Simulation summary

1. MoAl (space group Cmme): PBEsol density of states within about 0.2 eV of the Fermi level 0.631 states/eV per atom, mean Fermi velocity 4.907 10⁵ m/s
2. TaWN2 (space group P4/mmm): revTPSS calculated band gap 0.00 eV
3. La2Ba2CuO6 (space group I4/mmm, #139), with the lattice vectors of Tl2Ba2CuO6: r²SCAN density of states within about 0.4 eV of the Fermi level 0.118 states/eV per atom
4. GaAlB2As4 (space group Pmm2): rVV10 formation energy 0.37 eV per atom
5. Cs2TiCl4Br2 (space group Imm2, #44): PBEsol lattice constant a 7.316 Å, lattice constant b 10.41 Å, lattice constant c 7.280 Å, density 3.684 g/cm³, mean distance to the nearest neighbour 2.666 Å
6. Mg3CdZn4O8 (space group Pm, #6), +2% strain along [001], no Poisson relaxation: PBEsol hole mass (harmonic mean over directions) 0.652 m_e, energy relative to the unstrained cell 3.045 meV/atom, uniaxial stress, positive in tension 4.238 GPa
7. LaSnScTiO6 (space group F-43m, #216): PBE hole mass (harmonic mean over directions) 0.909 m_e
8. β1-Cu3Al (space group Fm-3m): LAK volume 12.6 Å³ per atom
9. ordered MgS0.5Se0.5 (space group P-4m2, #115), -0.5% [110] uniaxial strain: WC calculated smallest direct gap 2.678 eV
10. Si3GeN4SeO (space group P1, #1), biaxially strained by -1.5% in the (100) plane: PBE+D3(BJ) electron effective mass 0.69 electron masses
11. LiBiBr4, sheet, +0.5% in-plane biaxial strain: LDA ionization energy 7.43 eV
12. Mn4HgPb (space group P-6m2, #187), biaxially strained by -1.2% in the (10-10) plane: revTPSS magnetic moment 0.04 μB per atom
13. Ti2Au3In3 (space group Amm2, #38), pressurized to 3 GPa: PBEsol calculated band gap 0.00 eV
14. Zr3PtS8 (space group R-3m, #166): GFN1-xTB (tight binding) hole mass (harmonic mean over directions) 1.267 m_e
15. La2YAl3O9 (space group Cmmm, #65), biaxially strained by +1% in the (001) plane: MACE-MPA-0 (machine-learned potential) volume 11.0 Å³ per atom
16. rock-salt NaCl: r2SCAN+D3(BJ) volume 21.4 Å³ per atom; vs experiment: volume 22.43 Å³/atom (diffraction)